| formula | space group | system | method | remark | result | measured |
|---|---|---|---|---|---|---|
| MoFe2Al | I4/mmm | -3% biaxial strain in the (001) plane | r2SCAN | - | density of states within about 0.4 eV of the Fermi level 0.578 states/eV per atom; largest spin moment on one atom 2.240 μB; energy relative to the unstrained cell 20.42 meV/atom; mean in-plane stress, positive in tension -7.347 GPa | - |
| Nb₂O₂F₃ | C2/c | (001) biaxial strain, ε = +2% | PBEsol | doubtful | density of states within about 0.4 eV of the Fermi level 0.400 states/eV per atom | - |
| palladium chromium oxide (PdCrO₂) | C2/m | under uniaxial strain of +3% in the [010] direction | WC | - | density of states within about 0.4 eV of the Fermi level 0.270 states/eV per atom; largest spin moment on one atom 2.271 μB | PdCrO2 (R-3m): ordered moment = 2.2 μB (for Cr, at 2 K, by neutron diffraction, on a single crystal) |
| intermetallic PtInSn | Pmmn | - | WC | - | density of states within about 0.4 eV of the Fermi level 0.332 states/eV per atom | - |
| AgSe | C2/c | - | PBEsol | - | density of states within about 0.4 eV of the Fermi level 0.371 states/eV per atom | - |
| tungsten gallium sulfide (W₄GaS₈) | F4̄3m | +1.5% (001) biaxial strain, out-of-plane dimension fixed | vdW-DF2 | doubtful: the average over energy may be far from the value at the Fermi level itself, and can even change the other way | density of states within about 0.4 eV of the Fermi level 0.381 states/eV per atom | - |
| tantalum molybdenum carbide (Ta₅MoC₆) | C2/m | +1.8% shear, axes [010] and [001] | LAK | - | density of states within about 0.4 eV of the Fermi level 0.319 states/eV per atom | - |
| niobium carbide (Nb₅C₆) | P6₃/mcm | in the Nb₅N₆ lattice | LDA | - | density of states within about 0.4 eV of the Fermi level 0.395 states/eV per atom | - |
| Ta2NbN3 | Imm2 | Imm2 order with 50% unlike pairs | PBE | - | density of states within about 0.4 eV of the Fermi level 0.079 states/eV per atom | - |
| Pb₃P₂As₄Cl₄ | P3m1 | at 2 GPa | rev-vdW-DF2 | doubtful | density of states within about 0.4 eV of the Fermi level 0.182 states/eV per atom | - |
| Nb3AlC2 | P63/mmc | -2% biaxial strain in the (0001) plane | optB88-vdW | - | density of states within about 0.4 eV of the Fermi level 0.242 states/eV per atom | - |
| intermetallic Fe₂PtNi | P4mm | uniaxially strained by +3% along [001], zero transverse strain | PBEsol | - | density of states within about 0.4 eV of the Fermi level 0.814 states/eV per atom; spin polarisation near the Fermi level -45.27 %; largest spin moment on one atom 2.794 μB; uniaxial stress, positive in tension 8.734 GPa | - |